First-principles data

Tl2VBr2Cl4 [C2/m] | r2SCAN+U+rVV10 | volume: 26.6 Å³/atom
Zr4C2BiS [P-6m2] | r²SCAN | volume: 17.1 Å³/atom
zinc cobalt tantalum oxide Zn2CoTa2O8 [C2/c] | r2SCAN+U | volume: 11.2 Å³/atom
argyrodite Ag8SiSe6 [Pmn21] | r²SCAN | volume: 22.1 Å³/atom
Pb2B5O9I [Pnn2] | r²SCAN | volume: 13.1 Å³/atom [observed: volume 12.98 Å³/atom (293 K, diffraction)]
Ti4Ru3Ir intermetallic [Pmmm] | r²SCAN | volume: 14.5 Å³/atom
Mg5Ni intermetallic [Pmma] | r²SCAN | volume: 19.8 Å³/atom
calcium nickel neptunium oxide CaNiNpO6 [C2/c] | r2SCAN+U | volume: 13.2 Å³/atom